First-principles data

* Ag2 Al1 Ga1 Se6 Zn2 [P1]: MACE-MPA-0 (machine-learned potential) cell volume per atom 25.0 A^3/atom
* Al2 Pd5 Y1 [I4/mmm], at 20 GPa: BEEF-vdW cell volume per atom 14.5 A^3/atom
* open-framework Si (Si24) [Cmcm], +1.6% uniaxial strain along [001]: GFN1-xTB (tight binding) cell volume per atom 23.9 A^3/atom [observed: unstrained Si (Fd-3m): volume = 20.02 Å³/atom (300 K, diffraction)]
* Pt1 S8 Ti1 Zr2 [P2/m]: rev-vdW-DF2 cell volume per atom 20.6 A^3/atom